Computed values

With GGA-PBEsol, we obtain for La2FeCoO6 (R-3) (-0.75% uniaxial strain along [0001]) a net magnetic moment of 0.50 μB per atom.

With SCAN+rVV10, we obtain for Pb2MgSn2S5 (R-3m) (remark: doubtful: it includes the strain energy of another functional's geometry) a formation energy of -0.71 eV per atom.

With r²SCAN, we obtain for TiSiC₂ (P6₃mc) (+1.5% uniaxial strain along [11-20], other dimensions held) a calculated smallest direct gap of 1.493 eV.

Calculations on RuCo3Cu (R3m) with r²SCAN yield a density of states within about 0.2 eV of the Fermi level of 0.818 states/eV per atom, a spin polarisation near the Fermi level of -31.31 % and a largest spin moment on one atom of 1.915 μB.

With HSE, we obtain for Ti₃Mo₅ (P4/mmm) (-2.4% biaxial strain in the (110) plane) a density of states within about 0.2 eV of the Fermi level of 0.861 states/eV per atom, an energy relative to the unstrained cell of 11.51 meV/atom and a mean in-plane stress, positive in tension of -5.162 GPa.

Calculations on Mn3AlTe6 (Pm) (at 1.5 GPa) with v2-sregTM yield a density of states within about 0.2 eV of the Fermi level of 0.398 states/eV per atom, a spin polarisation near the Fermi level of 33.86 % and a largest spin moment on one atom of 3.528 μB.

With HSE, we obtain for ordered Al₀.₅In₀.₅B₄P₃Sb₂ (Pm) (+2% uniaxial strain along [010]) a volume of 16.4 Å³ per atom.

Calculations on CdAlF₅ (Immm) with PET-MAD-S 1.6 (machine-learned potential) yield a volume of 13.1 Å³ per atom.

Calculations on LiGaS₂ (Pmn2₁) with SOGGA yield a volume of 19.7 Å³ per atom. In experiments on LiGaS2 (Pna21), the volume is 20.01 Å³/atom (diffraction).

With WC, we obtain for Rh₂Pd₃ (R-3m) (at 6 GPa) a density of states within about 0.2 eV of the Fermi level of 1.702 states/eV per atom.

Calculations on Zr₂IrNi₃Si₄ (P-4m2) with r²SCAN yield a density of states within about 0.2 eV of the Fermi level of 0.351 states/eV per atom.

Calculations on TaNi (Pm-3m) with optB88-vdW (remark: doubtful: the cell is unstable against strain in DFT) yield an elastic constant C11 of 194.7 GPa, an elastic constant C12 of 234.1 GPa and an elastic constant C44 of 28.97 GPa.

Calculations on C7H4Cl2O (P21) (-1.5% biaxial strain in the (001) plane) with r²SCAN+D4 yield a mean electron effective mass of 3.64 electron masses.

With GGA-PBEsol, we obtain for Zr₂VNiGe₂ (P-4m2) a bulk modulus of 157 GPa.

Calculations on Fe3Co (Immm) with r²SCAN yield a formation energy of -0.13 eV per atom.

Calculations on a sheet of PbFBr with HSE03 yield an electron affinity of 3.90 eV.